LaB₆ in Pm3̄m, cubic
functional: PBEsol
volume: 10 Å³ per atom
measured: volume = 10.26 Å³/atom (diffraction)

AlMnSc₂O₆ in P4/mmm, tetragonal
functional: PET-OMat-S (machine-learned potential)
remark: without LO-TO splitting
highest zone-center phonon: 830 cm⁻¹

TiFe₂PbO₆ in R3, rhombohedral, in the BaFe₂TiO₆ lattice
functional: PBEsol
magnetic moment: 0.0 μB per atom

Ni₃Ga in Pm3̄m, cubic
functional: LDA
magnetic moment: 0.0 μB per atom
measured: Ni3Ga (Pm-3m): saturation moment per atom = 0.029 μB (doped with 0.1 at.% Fe; printed per Fe atom, magnetization)

AlIn₃Sc₂N₆ in Fmmm, orthorhombic, sheared by +2.25% between the [010] and [001] axes
functional: r2SCAN
remark: doubtful: the k-points may have missed a band edge, or a crossing of bands
hole mass (harmonic mean over directions): 0.591 m_e

Ge₃As₄ in I4̄3d, cubic, biaxial ε_∥ = -0.8%, (001) plane
functional: PBEsol
density: 5.533 g/cm³
mean distance to the nearest neighbour: 2.478 Å
shortest distance from Ge to its first shell of neighbours: 2.478 Å
longest distance from Ge to its first shell of neighbours: 2.483 Å
strain normal to the (001) plane: 2.135 %

AlGaIn₂S₆ in P6̄m2, hexagonal
functional: PBE
bulk modulus: 74 GPa

BAlAsSb in R3m, rhombohedral
functional: PBEsol
lattice constant a: 3.844 Å
lattice constant c: 19.31 Å
density: 4.726 g/cm³
mean distance to the nearest neighbour: 2.230 Å